Calculated properties

PBE predicts that Ga2AlSbAs2 (P3m1, no. 156) (-1% uniaxial strain along [11-20]) has a V/N of 25.7 Å^3/atom.
PBE predicts that TiSi (Cmmm, no. 65) (+1% uniaxial strain along [100]) (remark: without LO-TO splitting) has a top zone-centre optical mode of 350 1/cm.
LDA predicts that body-centered cubic Na has an elastic constant C44 of 7.54 GPa and a νH of 0.315. When it is measured, the C44 is 4.2 GPa (bcc) and the Poisson's ratio is 0.34 (bcc, 298 K).
SevenNet-l3i5 (machine-learned potential) gives CaLaAlO4 (I4mm, no. 107) a bulk modulus B of 154 GPa.
PBEsol predicts that Ag2CuIn (Pmn21, no. 31) has a DOS near EF (about ±0.2 eV) of 0.316 states/eV per atom.
LDA gives Al2Ge2O5 (P-3m1, no. 164) (remark: doubtful: it includes the strain energy of another functional's geometry) a formation energy per atom of -2.07 eV atom⁻¹.
EAM (force field) predicts that CoFe (Amm2) (+2.4% biaxial strain in the (100) plane) has a V/N of 11.7 Å^3/atom. In experiments on unstrained CoFe (Pm-3m), the volume is 11.66 Å³/atom (diffraction).
PBEsol+D3 predicts that CdZn2Te3 (P3m1, no. 156) (+2% uniaxial strain along [1-100], other dimensions held) has a mh* (harmonic average over directions) of 0.147 m_e.
PBE predicts that LiScCoH5 (P4/nmm, no. 129) has a lowest ω_opt(Γ) (< 0 if imaginary) of 132.7 1/cm.
PBEsol+D3(BJ) gives InSbSe2Te (R3m, no. 160) (+1% biaxial strain in the (0001) plane) a V/N of 25.9 Å^3/atom.
PBEsol gives CaGeS2 (R-3m, no. 166) a formation energy per atom of -1.19 eV atom⁻¹.
rev-vdW-DF2 predicts that Sn2AsI (Pmc21, no. 26) has a V/N of 31.7 Å^3/atom.
PBEsol gives a two-dimensional crystal of NiPS3 (remark: not the ground state) an electron work function of 5.17 eV.
PBE predicts that β-CuCl (-3% uniaxial strain along [11-20], other dimensions held) has an average nearest-neighbor distance ⟨dNN⟩ of 2.302 angstrom, a minimum first-shell coordination distance d_min of Cu of 2.302 angstrom and a maximum first-shell Cu–neighbour separation r_max of 2.342 angstrom.
PET-OMat-S (machine-learned potential) gives PdAuBi8 (C222, no. 21) (-0.75% uniaxial strain along [010]) a V/N of 29.4 Å^3/atom.
PBE gives Y4Ni16B3C (P-6m2, no. 187) a formation energy per atom of -0.43 eV atom⁻¹.